formula	space group	system	method	remark	computed largest gap near EF [eV]	computed E_gap (HOMO-LUMO) [eV]	observed
galena (lead(II) sulfide)	Fm3̄m	-	DFT-LDA	-	0.322	0.322	band gap = 0.42 eV (NaCl type)
WMoS2Se2	P-6m2	Cr substituting for Mo, 1 in 4	PBE+D3(BJ)	doubtful	0.293	0.293	WMoS2Se2 (alloy, P63/mmc): optical gap = 1.74 eV (nanostructure, UV-Vis absorbance)
Al2 Ga3 In1 N6	P3m1	neutral nitrogen vacancy defect (VN) (site 1 of 6), 36 atoms/cell	GGA-PBEsol	-	1.059	0.000	-
Ag2 Br1 Cl1	R3̄m	zinc at the silver position (ZnAg), 12.5% Zn doping, in-plane biaxial strain of -1.5%, (0001) orientation (pseudocubic {111})	GFN1-xTB (tight binding)	-	1.163	0.000	-
Mg1 Te2 Zn1	P3m1	-0.8% biaxial strain in the (0001) plane	r2SCANh	-	2.467	2.467	-
KLuF₄ (potassium lutetium tetrafluoride)	R3̄m	-	PBE+D3	-	6.596	6.596	-
Cd2 S7 Se1 Zn6	P3m1	-	GGA-PBEsol	-	1.289	1.289	-
Ge2 Hf1 O8 Zr1	I4̄	-	r2SCAN meta-GGA	-	4.517	4.517	-
Ga3 In1 Se3 Te1	P3m1	bismuth at the selenium position (BiSe) (site 2 of 3), Bi doping level: 8.33%	PBE0	-	0.922	0.000	-
Cd3 S4 Se2 Zn3	P3m1	-	HSE06@PBE	-	1.748	1.748	-
Al1 Ga1 In2 S6	R3	tin at the indium position (SnIn) (site 1 of 2), 1-in-6 replacement	GGA-PBEsol	-	0.650	0.000	-
Hf1 O4 Sn1	I4₁/amd	zirconium at the hafnium position (ZrHf), 1-in-4 replacement	PBEsol0	-	4.719	4.719	-
Mg1 S3 Se1 Zn3	R3m	neutral zinc vacancy defect (VZn) (next to 3 S and 1 Se), 32 atoms/cell	GGA-PBEsol	-	1.861	0.000	-
ScNbO₄ (scandium niobate)	P2₁	-	WC	-	2.827	2.827	ScNbO4 (monoclinic wolframite-type, P2/c): band gap = 4.8 eV (powder, UV-vis diffuse reflectance)
Mg3 Te8 Zn5	Pmm2	-	HSE06@PBE	-	2.365	2.365	-
ferroelectric lithium tantalate	R3c	-	GGA-PBEsol	-	3.654	3.654	band gap = 4.7 eV